Computed values

At the PBEsol level, Ce1 Cl1 Mo1 O4 (Pc) shows a spin magnetic moment of Ce of 0.54 μ_B and a spin magnetic moment of Mo of 0.05 μ_B. According to PBE0, Ga3 Ge2 O10 Pr3 S3 (P$\bar{6}$2c) (remark: 4f levels left out) has a calculated band gap of 5.30 eV. According to PBE+U, scheelite-type calcium wolframate has a G (polycrystalline average) of 31.8 GPa, a Young's modulus of a randomly oriented polycrystal of 83.3 GPa, an isotropic Poisson's ratio of 0.308, a second-order elastic constant C$_{11}$ of 130 GPa, a second-order elastic constant C$_{12}$ of 52.9 GPa and a second-order elastic constant C$_{13}$ of 43.5 GPa. Experimentally, it has a shear modulus of 37.23 GPa (tetragonal, 293 K, Hill average of measured adiabatic single-crystal elastic constants), a Young's modulus of 96 GPa, a Poisson's ratio of 0.29, a C11 of 141 GPa (scheelite, single crystal, 298 K), a C12 of 65.9 GPa (4.2 K, ultrasound velocities) and a C13 of 56.2 GPa (at 300 K). According to r²SCAN0, rock-salt muriate of potash (Fm$\bar{3}$m) has a highest phonon frequency as q → 0 including the nonanalytic term of 211 cm⁻¹ and a longitudinal-optical (LO) phonon frequency at the Brillouin zone center of 211 cm⁻¹. In the lab, it shows a zone-centre LO phonon of 214 cm⁻¹ (infrared reflectivity oscillator fit). At the r²SCAN0 level, Cs1 Hg1 Se3 Y1 (Cmcm) shows a calculated minimum direct band gap of 3.27 eV. In the lab, Cs1 Hg1 Se3 Y1 (Cmcm) shows an optical gap of 2.54 eV (orthorhombic, single crystal, (001) face). According to r2SCAN, K2ReH9 (P-62m) has an energy required to separate the solid into free neutral atoms of 2.84 eV/atom. At the r²SCAN+rVV10 level, beryllium orthosilicate (Be$_{2}$SiO$_{4}$) (R$\bar{3}$) shows a second-order elastic constant C$_{33}$ of 407 GPa, a second-order elastic constant C$_{44}$ of 91.0 GPa and a second-order elastic constant C$_{66}$ of 95.9 GPa. When it is measured, the C33 is 391 GPa (phenacite, single crystal, 298 K) and the C44 is 91.4 GPa (phenacite, single crystal, 298 K). At the B3LYP level, vanadyl molybdate (VMoO$_{5}$) (P4/n) shows a V/N of 15.4 Å^3/atom. Experimentally, VMoO5 (P4/n) has a volume of 13.30 Å³/atom (diffraction). At the r²SCAN-L level, diamond cubic elemental silicon (Fd$\bar{3}$m) shows a V/N of 20.0 Å^3/atom. Measurements on Si (Fd-3m) find a volume of 20.02 Å³/atom (diffraction). According to SCAN, Ge1 Li2 Zn1 (F$\bar{4}$3m) has an a-axis lattice constant of 6.076 angstrom. As measured, it has a = 6.114 Å (diffraction). According to AM05, rock-salt magnesium monosulfide (Fm$\bar{3}$m) has a second-order elastic constant C$_{33}$ of 149 GPa, a second-order elastic constant C$_{44}$ of 54.2 GPa and a second-order elastic constant C$_{66}$ of 54.2 GPa. At the PBEsol level, barium sulphate (BaSO$_{4}$) (Pnma) shows a static dielectric constant ε$_{0}$ of 14.2. Experimentally, BaSO4 (Pnma) has a static permittivity of 7.7 (barite, single crystal, principal axis 3). According to r²SCAN+D3, orthorhombic caesium lead bromide has an ion-clamped dielectric constant of 4.06. At the revPBE level, β-pyrochlore RbOs$_{2}$O$_{6}$ shows a spin magnetic moment of Os of 0.00 μ_B. At the HSE06 level, WAl4 (Cm) shows a magnetic moment per atom of 0.03 μB/atom. At the rVV10 level, RhAs3 (Im-3) shows a second-order elastic constant C$_{33}$ of 204 GPa, a second-order elastic constant C$_{44}$ of 64.2 GPa and a second-order elastic constant C$_{66}$ of 64.2 GPa. According to HSE06+D3, manganese bismuth telluride (Bi$_{2}$MnTe$_{4}$) (R$\bar{3}$m) (remark: D3 may have made this false) has a bulk modulus B of 46 GPa. According to r²SCAN+rVV10, cubic BaF2 (Fm-3m) (remark: without LO-TO splitting) has a maximum zone-center phonon frequency (no LO-TO splitting) of 249 cm⁻¹. Measurements on BaF2 (Fm-3m) find a highest zone-centre phonon of 240.9 cm⁻¹ (fluorite, single crystal, 300 K, Raman spectroscopy). At the HSE06 level, pyrite-type ruthenium(IV) sulfide shows a formation energy of -0.81 eV/atom. In the lab, it shows a formation enthalpy of -49.2 kcal/mol (298 K). According to PBE0, rock-salt vanadium(III) nitride has a calculated minimum direct band gap of 2.09 eV. According to vdW-DF3-opt2, Reuss's bound, as under hydrostatic pressure, strontianite (strontium carbonate) has a bulk modulus B of 61 GPa. In experiments on it, the bulk modulus is 58 GPa (strontianite, diamond-anvil direct volume measurement). At the r²SCAN+D4 level, half-Heusler titanium nickel stannide shows a bulk modulus B of 140 GPa. As measured, it has a bulk modulus of 124.9 GPa. At the r²SCAN0 level, CuAu-type NbIr shows a second-order elastic constant C$_{33}$ of 539 GPa, a second-order elastic constant C$_{44}$ of 133 GPa and a second-order elastic constant C$_{66}$ of 43.6 GPa. At the PBE level, Ga1 Hf1 Pd2 (Fm$\bar{3}$m) shows a formation energy of -0.72 eV/atom.